First-principles data

| Compound | Space group | Case | Functional | Volume [Å3/atom] | measured |
|---|---|---|---|---|---|
| NaCoF4 | P21/c | - | r2SCAN+U | 11.9 | - |
| yavapaiite-type BaMoP2O8 | - | - | r2SCAN+rVV10 | 13.9 | volume 14.06 Å³/atom (diffraction) |
| ZrCs2O3 | Cmcm | - | PBE | 22.4 | - |
| Ta3Si | I-4 | no spin | PBE | 17.0 | - |
| HgRb3Br5 | I4/mcm | - | r2SCAN+rVV10 | 35.1 | - |
| ZrCuKSe3 | Cmcm | - | r2SCAN | 24.3 | - |
| Na2Li3Mn3O8 | P2/m | - | r2SCAN+U | 10.1 | - |
| AuInTeSe | Pbam | - | PBEsol | 28.5 | - |